Computed values

Formula  Symmetry  Case  Functional  Result  observed
Zr3Mo2S10  P312  -  r2SCAN+rVV10  enthalpy of formation -1.46 eV/atom  -
KSnAs  P63mc  -  r²SCAN  enthalpy of formation -0.50 eV/atom  -
Li4MoO5  P-1  -  HSE06  enthalpy of formation -2.13 eV/atom  -
AcB3S6  R3  -  time-dependent LDA  TDDFT principal electron energy-loss peak position 24.1 eV  -
MgCd2As2  P-3m1  -  r²SCAN  effective mass of electrons 0.17 m_0  -
CaNiCu4  P-6m2  -  r²SCAN  r2SCAN resistivity of a square wire of width 8 nm at room temperature 19.0 μΩ cm  -
Sr6PdCd2  P-62m  wavelength: 633, thickness: 10  PBEsol, for the best-conducting or the mean polarisation  lowest plasmon excitation energy (polarization-averaged or polarized along the best-conducting direction) 8.25 eV  -
KCaI3  Pnma  -  r2SCAN+rVV10  effective mass of electrons 0.80 m_0  -
LiCuThI6  R3  -  r2SCAN+rVV10  enthalpy of formation -1.09 eV/atom  -
half-Heusler LiAlSi  -  -  r²SCAN  ω_max(Γ) without LO-TO splitting 375 1/cm; wavenumber of the softest optical phonon 355 1/cm; root mean square phonon frequency ω_rms 298 1/cm  -
CsGaH4  Imm2  -  r²SCAN  magnetization M 0.00 μB/atom  -
BeAuScSe3  P-3m1  -  HSE06  calculated energy gap 1.47 eV  -
SrSn2As2  R-3m  -  PBE  V/N 28.8 Å³/atom  volume 27.27 Å³/atom (diffraction)
Ba2ZnH6  Fm-3m  -  LDA  calculated lowest direct bandgap 1.61 eV  -
ScFeZnGa4  P4/mmm  -  r²SCAN  V/N 16.1 Å³/atom  -
SbSCl  Pnma  -  HSE06+D3  V/N 23.9 Å³/atom  -